[r²SCAN] MgCdZn2S4 (space group Pmm2): crystallographic density Dx = 3.79 g/cc, energy above the lowest-energy combination of other phases = 25 meV/atom, cohesive energy = 3.28 eV/atom
[r2SCAN+rVV10] Zn23SnTe24 (space group P-4m2): formation energy per atom = -0.49 eV/atom
[r²SCAN] Ba6Ta5O18 (space group R-3m): elastic shear modulus = 70 GPa, modulus of elasticity = 178 GPa
[r2SCAN+rVV10] niobium(V) oxybromide (NbOBr3) (space group P-421m): total magnetic moment per atom = 0.00 Bohr magnetons per atom
[r2SCAN+rVV10] Na2Pb2TeSe2 (space group R3m): V/N = 29.2 A^3/atom
[the Hubbard-I limit (on PBEsol, with multiplets scaled to measurement)] Cs2LaNdSe4 (space group P2/m): valence of the f ion in the Hubbard-I limit = 3, Hubbard-I charge-transfer energy ΔCT (filled bands → f shell) = 3.2 eV
[HSE] ScCrV3MoO9 (space group P-3): total magnetic moment per atom = 0.00 Bohr magnetons per atom
[HSE] magnesium aluminum oxide (MgAl2O4) (space group R3m): total magnetic moment per atom = 0.00 Bohr magnetons per atom
[rev-vdW-DF2] InOBr (space group Pmmn): formation energy per atom = -1.31 eV/atom
[r²SCAN] thorium diboride (ThB2) (space group P6/mmm), (11-22) face: E_surf = 1.88 J/m2
[GGA-PBEsol] Pt2PbSb (space group Pmmn): V/N = 21.2 A^3/atom
[HSE] half-Heusler yttrium platinum antimonide: calculated band gap = 0.87 eV; vs expt.: band gap = 0.16 eV (high-temperature resistivity)